DFT results

Q: What does vdW-DF-cx give for the aluminum chloride AlCl₃ (space group C2/m)?
A: The lattice constant a is 5.937 Å, the lattice constant b is 10.279 Å, the lattice constant c is 6.222 Å and the cell angle β is 108.09 degrees.
Measurements on AlCl3 (C2/m) find a = 5.914, b = 10.234, c = 6.148 Å (diffraction structure refinement, on the paper's own axes).